Calculated properties

Q: What does LDA give for BaSrZrTiO6 in #216?
A: The average electronic part of the relative permittivity is 5.511, the directionally averaged long-wavelength refractive index is 2.348 and the birefringence (ne − no) is 0.000.

Q: What does PBEsol give for SnSiO4 in #20?
A: The average electronic part of the relative permittivity is 2.820 and the directionally averaged long-wavelength refractive index is 1.679.

Task: estimate the LDA result for B1 ZnO.
Answer: average electronic part of the relative permittivity 5.396, directionally averaged long-wavelength refractive index 2.323 and birefringence (ne − no) 0.000
As measured, ZnO (wurtzite, P63mc) has an electronic permittivity of 3.75. As measured, ZnO (zincite, P63mc) has a refractive index of 2.013 (at 589 nm) and a size of the birefringence of 0.016 (at 589 nm, natural crystal, 99.63% ZnO).

Q: What does r2SCAN give for chalcopyrite CdSiAs2 (remark: doubtful)?
A: The average electronic part of the relative permittivity is 11.39 and the directionally averaged long-wavelength refractive index is 3.375.
Experimentally, it has an electronic permittivity of 11.6 (in the basal plane).

Task: estimate the PBEsol result for AlGaN2 in #123.
Answer: average electronic part of the relative permittivity 6.533
In the lab, Al0.5Ga0.5N (alloy, P63mc) shows an electronic permittivity of 4.4 (film, in the basal plane, infrared ellipsometry).

Task: estimate the PBE result for Pb2ZrTiO6 in #99.
Answer: average electronic part of the relative permittivity 6.171, directionally averaged long-wavelength refractive index 2.484 and birefringence (ne − no) -0.085
In the lab, PbZr0.5Ti0.5O3 (alloy, P4mm) shows a refractive index of 2.54 (film, ellipsometry at 633 nm). In the lab, PbZr0.5Ti0.5O3 (perovskite, P4mm) shows an electronic permittivity of 5.64 (film, spectroscopic ellipsometry).

Q: What does PBEsol give for Be2TeSe in #115?
A: The average electronic part of the relative permittivity is 6.962 and the directionally averaged long-wavelength refractive index is 2.639.

Q: What does PBE give for LiNbO3-type LiTaO3?
A: The average electronic part of the relative permittivity is 5.076, the directionally averaged long-wavelength refractive index is 2.253 and the birefringence (ne − no) is 0.022.
As measured, it has an electronic permittivity of 4.497 (single crystal, in the basal plane, 300 K, polarized infrared reflectivity), a refractive index of 2.18 (single crystal, at 633 nm, listed as n0) and a size of the birefringence of 0.002 (stoichiometric, negative sign).

Task: estimate the PBE+D3(BJ) result for Au2BrCl in #119.
Answer: average electronic part of the relative permittivity 5.626 and directionally averaged long-wavelength refractive index 2.372

Q: What does PBE give for Ba2SnTiO6 in #99?
A: The average electronic part of the relative permittivity is 5.078, the directionally averaged long-wavelength refractive index is 2.253 and the birefringence (ne − no) is -0.080.

Q: What does PBEsol give for InGaTe5 in #82 (remark: doubtful)?
A: The average electronic part of the relative permittivity is 16.45 and the directionally averaged long-wavelength refractive index is 4.055.

Task: estimate the PBEsol result for HfSnGeSiO8 in #44.
Answer: average electronic part of the relative permittivity 4.440

Q: What does PBEsol give for BaSrTiHfO6 in I-4?
A: The average electronic part of the relative permittivity is 5.391, the directionally averaged long-wavelength refractive index is 2.322 and the birefringence (ne − no) is 0.006.

Q: What does PBEsol give for Ca4Sb2Se in P-6m2 (remark: doubtful)?
A: The average electronic part of the relative permittivity is 7.612.

Task: estimate the r2SCAN result for BaTe2O6 in #63.
Answer: average electronic part of the relative permittivity 4.156 and directionally averaged long-wavelength refractive index 2.039

Task: estimate the PBE result for zinc-blende ScN in F-43m.
Answer: average electronic part of the relative permittivity 6.647, directionally averaged long-wavelength refractive index 2.578 and birefringence (ne − no) 0.000
In the lab, ScN (Fm-3m) shows an electronic permittivity of 8.3 (film, spectroscopic ellipsometry) and a refractive index of 2.46.

Q: What does PBEsol give for rhombohedral K2Sn2O3 (remark: doubtful)?
A: The average electronic part of the relative permittivity is 5.454 and the directionally averaged long-wavelength refractive index is 2.335.

Q: What does PBEsol give for SrTiO3 in #160?
A: The average electronic part of the relative permittivity is 6.254 and the directionally averaged long-wavelength refractive index is 2.501.
When SrTiO3 (Pm-3m) is measured, the electronic permittivity is 6.1 (from refractive index squared) and the refractive index is 2.409 (single crystal, at 589 nm).

Q: What does PBEsol give for MgCd2ZnTeSe3 in #1 (remark: doubtful)?
A: The average electronic part of the relative permittivity is 7.140 and the directionally averaged long-wavelength refractive index is 2.672.

Task: estimate the PBE result for defect chalcopyrite CdGa2Se4 in #82.
Answer: average electronic part of the relative permittivity 7.450 and directionally averaged long-wavelength refractive index 2.729
In the lab, it shows an electronic permittivity of 6.7 (in the basal plane).

Task: estimate the r²SCAN+D3(BJ)-ATM result for vacancy-ordered double perovskite Rb2SnCl6 in Fm-3m.
Answer: average electronic part of the relative permittivity 2.802, directionally averaged long-wavelength refractive index 1.674 and birefringence (ne − no) 0.000
Experimentally, it has a refractive index of 1.658 (at 589 nm).

Task: estimate the r2SCAN result for Sc3In2GaN6 in #156 (remark: doubtful).
Answer: average electronic part of the relative permittivity 6.494

Task: estimate the PBEsol result for CsB3H3 in #225.
Answer: average electronic part of the relative permittivity 2.878, directionally averaged long-wavelength refractive index 1.697 and birefringence (ne − no) 0.000

Task: estimate the PBEsol result for YSc2InN4 in #119 (remark: doubtful).
Answer: average electronic part of the relative permittivity 10.66